Computed values

Zn3Pt [Pmm2, No. 25]; HSE (remark: without LO-TO splitting); highest zone-center phonon frequency 214 cm-1
CsPbCO3F [P-6m2]; PBEsol+SOC (remark: without LO-TO splitting); highest zone-center phonon frequency 1407 cm-1; vs expt.: highest zone-centre phonon = 1407 cm⁻¹ (vibrational spectroscopy)
Na2RbP [R-3m, No. 166]; SevenNet-0 (machine-learned potential) (remark: doubtful: it relaxed to a cell whose proportions differ from the given one's by over 8%; without LO-TO splitting); highest zone-center phonon frequency 229 cm-1
HfZrTiS6 [P3m1], -1.5% uniaxial strain along [11-20]; rVV10 (remark: without LO-TO splitting); highest zone-center phonon frequency 350 cm-1
VAgF6 [C2/m, No. 12], uniaxial strain ε = -1% along [010]; GGA-PBEsol (remark: without LO-TO splitting); highest zone-center phonon frequency 621 cm-1
Au2CaSe2 [P-3m1, No. 164]; MACE-MPA-0 (machine-learned potential) (remark: without LO-TO splitting); highest zone-center phonon frequency 142 cm-1
NaSbSe2 [R-3m, No. 166]; HSE (remark: without LO-TO splitting); highest zone-center phonon frequency 196 cm-1
CdSrNa2Cl6 [Fm-3m, No. 225]; GGA-PBEsol (remark: without LO-TO splitting); highest zone-center phonon frequency 300 cm-1
Sr2Ca2Mg2P2BiSb [Cm, No. 8]; r²SCAN (remark: without LO-TO splitting); highest zone-center phonon frequency 304 cm-1
MgLiKS2 [I-4m2, No. 119]; PET-OMAD-S (machine-learned potential) (remark: without LO-TO splitting); highest zone-center phonon frequency 418 cm-1
Mg2SrCs2S4 [C2/m, No. 12], +0.8% (001) biaxial strain; GGA-PBEsol (remark: without LO-TO splitting); highest zone-center phonon frequency 381 cm-1
AuAgS [P2_1/m, No. 11], -1% (100) biaxial strain; r2SCAN+D3(BJ) (remark: without LO-TO splitting); highest zone-center phonon frequency 323 cm-1